Calculated properties

compound & space group & system & experiment & method & remark & result \\
\hline
intermetallic PtAg3 & Pm-3m & - & - & DFT-PBE & - & volume 17 Å³/atom \\
rock salt LiCl & - & biaxially strained by +3% in the (110) plane & - & DFT-PBEsol & - & energy relative to the unstrained cell 6.037 meV/atom; mean in-plane stress, positive in tension 2.061 GPa \\
aluminum nitride AlN & - & in the GaN lattice & AlN (F-43m): highest zone-centre phonon = 646 cm⁻¹ (film, infrared spectroscopic ellipsometry) & DFT-PBE & without LO-TO splitting & top optical phonon 632 cm-1 \\
CoAs & P63/mmc & - & CoAs (CoP type, Pnma): formation enthalpy = -13.6 kcal/mol, or -0.295 eV/atom (298 K) & AM05 & - & energy of formation -0.2 eV/atom \\
intermetallic MoFe2Al & I4/mmm & biaxially strained by +0.75% in the (001) plane & - & DFT-PBEsol & - & density of states within about 0.4 eV of the Fermi level 0.690 states/eV per atom; largest spin moment on one atom 1.029 μB; energy relative to the unstrained cell 1.393 meV/atom; mean in-plane stress, positive in tension 2.815 GPa \\
β-Sn & I41/amd & - & highest zone-centre phonon = 126.6 cm⁻¹ (β-Sn, Γ5 mode, zero-pressure value of fit to pressure data, Raman spectroscopy) & DFT-PBEsol & without LO-TO splitting & top optical phonon 132 cm-1 \\
tantalum selenide Ta3Se2 & Aem2 & - & - & MACE-MPA-0 (machine-learned potential) & - & bulk modulus 27 GPa \\
rock salt MgSe & - & - & - & SCAN & - & hole mass (harmonic mean over directions) 0.399 m_e \\